Calculated properties

compound; symmetry; case; method; remark; result; expt.
Pb3MgNb2O9; P-3m1; -; revPBE; -; mean electron effective mass 0.34 m_e; -
hexagonal CaCuP; P6_3/mmc; ε_biax = -1.5% in the (0001) plane; DFT (PBEsol); -; "energy relative to the unstrained cell 6.100 meV/atom; mean in-plane stress, positive in tension -3.450 GPa"; -
Mg4SeTe3; P3m1; -0.75% biaxial strain in the (0001) plane; DFT (PBE); -; strain normal to the (0001) plane 0.639 %; -
monoclinic Sn2Ge3C3; Pm; -; DFT (PBE); -; "density 5.944 g/cm³; mean distance to the nearest neighbour 2.110 Å; lattice constant a 4.953 Å; lattice constant b 3.347 Å; lattice constant c 8.282 Å; β of the conventional cell 91.13 °"; -
hexagonal ordered Na0.5Li0.5S; P6_3/mmc; ε_biax = +3% in the (0001) plane; PET-OMAD-S (machine-learned potential); -; volume 19.9 Å³/atom; -
orthorhombic K4CuCrS4; I222; -; DFT-LDA; -; lowest optical phonon at the zone centre (negative if imaginary) 81.62 cm⁻¹; -
rhombohedral ordered Mg0.5Cd0.5SnO3; R3; +1% [1-100] uniaxial strain; DFT (PBEsol); -; "lattice constant a 5.433 Å; lattice constant c 14.39 Å; density 6.413 g/cm³; mean distance to the nearest neighbour 2.072 Å; shortest distance from Sn to its first shell of neighbours 2.046 Å; longest distance from Sn to its first shell of neighbours 2.139 Å"; -
M'-YTaO4; P2/c; -0.8% uniaxial strain along [100]; DFT (PBE); -; volume 12.6 Å³/atom; unstrained YTaO4 (P2/c): volume 12.21 Å³/atom (diffraction)
orthorhombic RuGa; Pnma; at the lattice parameters of AuGa; DFT (PBE); -; density of states within about 0.2 eV of the Fermi level 1.465 states/eV per atom; -
monoclinic SnSi3CGe3; Cm; ε_biax = +3% in the (001) plane; DFT (PBEsol); -; "energy relative to the unstrained cell 18.23 meV/atom; mean in-plane stress, positive in tension 4.791 GPa"; -
TiNbRu2; P4/mmm; -; DFT (PBEsol); -; "density 9.654 g/cm³; mean distance to the nearest neighbour 2.652 Å; lattice constant a 3.057 Å; lattice constant c 6.311 Å; mean distance from the Nb site to its 14 nearest neighbours 2.882 Å"; -
orthorhombic GeWO5; Amm2; -; DFT (PBE); -; volume 12.8 Å³/atom; -
trigonal Ti3Mo3Al2C4; P3m1; ε_biax = -2% in the (10-10) plane; PET-OMat-S (machine-learned potential); -; volume 12.2 Å³/atom; -
Sr3HfSn2O9; P4/mmm; -; r2SCAN meta-GGA; -; calculated smallest direct gap 3.147 eV; -
monoclinic ordered ZnS0.25Se0.75; Pm; -; DFT-LDA; doubtful: it includes the strain energy of another functional's geometry; formation energy -0.70 eV/atom; -
FeB-type HfSi; Pnma; -0.5% [100] uniaxial strain; DFT (PBE); -; "density of states within about 0.2 eV of the Fermi level 0.221 states/eV per atom; energy relative to the unstrained cell 0.240 meV/atom; uniaxial stress, positive in tension -0.910 GPa"; -
trigonal MgZn2S2Se; P3m1; -; revTPSS; -; hole mass (harmonic mean over directions) 0.366 m_e; -
monoclinic Sc2GaAl3N6; Cm; -; DFT (PBEsol); -; "lattice constant a 5.556 Å; lattice constant b 9.627 Å; lattice constant c 5.631 Å; density 3.793 g/cm³; mean distance to the nearest neighbour 1.931 Å; β of the conventional cell 109.3 °"; -
alpha-quartz SiO2; P3121; +0.75% biaxial strain in the (0001) plane; DFT (PBEsol); -; lowest optical phonon at the zone centre (negative if imaginary) 116.7 cm⁻¹; -
monoclinic AsAl2BN4; Pm; -; DFT (PBE); -; calculated band gap 1.31 eV; -
Pd6GeSi5; P4mm; -; SevenNet-l3i5 (machine-learned potential); -; lowest optical phonon at the zone centre (negative if imaginary) 30.47 cm⁻¹; -
rutile SnO2; -; -; HSE06 hybrid DFT; -; calculated band gap 2.71 eV; band gap 3.6 eV (300 K, optical)
CsW2P2; I4/mmm; -; DFT (PBEsol); doubtful; density of states within about 0.2 eV of the Fermi level 0.144 states/eV per atom; -
rhombohedral AlBN2; R3m; ε_biax = -0.5% in the (0001) plane; PBE0@PBE; -; calculated smallest direct gap 6.010 eV; -